First-principles data

TaN (tantalum mononitride) (No. 187), on the lattice of WN by PBE => bulk modulus B0 420 GPa; vs experiment: TaN (P-6m2): bulk modulus 369 GPa (powder, synchrotron XRD in a diamond anvil cell to 41 GPa)
ordered ZnS0.75Se0.25 (No. 156), +1.5% biaxial strain in the (11-20) plane, other dimensions held by HSE06@PBE => calculated band gap 2.52 eV
ordered Ge0.3Si0.7 (No. 44), at 6 GPa by PET-MAD-S 1.6 (machine-learned potential) => mean atomic volume 19.6 Å³/atom
rock-salt lanthanum monotelluride (No. 225) by SCAN => calculated band gap 0.00 eV; vs experiment: band gap 0 eV (NaCl type, a metal, no gap)
W (tungsten) by WC => electronic density of states near the Fermi level (within about 0.2 eV) 0.470 states/eV per atom, mean Fermi speed 8.039 10⁵ m/s
titanium lead sulfide (TiPb2S6) (No. 164), +1.5% biaxial strain in the (0001) plane by PBE+D3(BJ) (remark: doubtful: the gap is so narrow that the bands may be crossed or inverted) => calculated band gap 0.03 eV
cinnabar-type mercuric selenide, +4.5% biaxial strain in the (10-10) plane, other dimensions held by HSE06@PBE => calculated minimum direct energy gap 1.472 eV; vs experiment: unstrained HgSe (F-43m): band gap 0.0 eV (zero-gap material)
NiPb3P4 (I-42m) by PBEsol => mean atomic volume 24.9 Å³/atom
NdS (Fm-3m) by PBE => net magnetic moment μ 1.83 μ_B/atom
LaVO3 (lanthanum vanadite) (No. 221) by PBEsol (remark: not the ground state) => electronic density of states near the Fermi level (within about 0.2 eV) 0.544 states/eV per atom, spin polarisation in the vicinity of the Fermi level 22.86 %
Hf3GeSi2N8 (No. 6) by PBEsol => direction-averaged hole mass mh (harmonic mean) 1.669 m_0
ordered Sr0.5Ca0.5TiO3 (No. 121) by PBE (remark: doubtful: it includes the strain energy of another functional's geometry) => formation enthalpy -3.10 eV/atom
Hg2SSe (P3m1), +3% biaxial strain in the (0001) plane, other dimensions held by mBJ => calculated minimum direct energy gap 0.275 eV
Mn3Sn (P63/mmc), spins alternating (0001) planes by PBEsol => density 8.847 g/cc, mean nearest-neighbour distance 2.522 Å
YPdBi (yttrium palladium bismuthide) (No. 216), on the lattice of YNiBi by LDA => ν (Hill average) 0.330, longitudinal wave velocity of the polycrystalline aggregate 4.783 km/s, shear sound speed (polycrystalline) 2.410 km/s, θD^el 290.8 K
TaCu3As2I2 (No. 35), -0.75% biaxial strain in the (010) plane by PBEsol => strain component in the direction normal to (010) 0.554 %
ordered Sn0.5Ge1.5SiN4 (No. 6), -0.8% uniaxial strain along [010] by PBEsol => electron effective mass 0.31 m_0
SnSi5C6 (No. 156) by PBEsol => unit-cell parameter a 3.160 Å, c 15.58 Å, density 4.083 g/cc, mean nearest-neighbour distance 1.897 Å, distance from silicon to the closest atom in its first coordination shell 1.842 Å, maximum first-shell bond length around silicon 1.927 Å
half-Heusler FeTaSb by PBE+U (remark: without LO-TO splitting) => top zone-centre optical mode 263 1/cm
G-phase Ni16V6Si7 by PBE => largest atomic spin magnetic moment 0.880 Bohr magnetons
D03 triiron aluminide, at 10 GPa by PBEsol => unit-cell parameter a 5.568 Å, density 7.486 g/cc, mean nearest-neighbour distance 2.411 Å, distance from aluminum to the closest atom in its first coordination shell 2.411 Å, maximum first-shell bond length around aluminum 2.411 Å, change in cell volume -4.890 %; vs experiment: Fe3Al (DO3, Fm-3m) at ambient pressure: a = 5.78 Å (quoted for 25-35 at.% Al); Fe3Al (Fm-3m) at ambient pressure: density 6.7 g/cm³
La2MoSbTe2 (P-4m2) by optB88-vdW => calculated band gap 0.00 eV
sodium niobium sulfide (NaNbS2) (No. 194) by GW (G0W0 from PBEsol) => calculated minimum direct energy gap 1.774 eV
potassium scandium lead oxide (KScPb2O6) (No. 38), at 10 GPa by PET-MAD-S 1.6 (machine-learned potential) => mean atomic volume 14.0 Å³/atom